AM05 predicts that TaNbO5 (No. 8) has a conduction-band effective mass of 0.59 mₑ.

vdW-DF gives BaPbSn2O6 (No. 38) a computed band gap of 0.0 eV.

HSE06@PBE predicts that KBe2BO3F2 (No. 155) (at 20 GPa) has a computed band gap of 10.5 eV. Experimentally, KBe2BO3F2 (R32) at ambient pressure has an optical gap of 9.7 eV (7 K, lowest).

r²SCAN+rVV10 gives WMoSe4 (No. 187) (+2.4% biaxial strain in the (0001) plane) a V/N of 21 Å3/atom.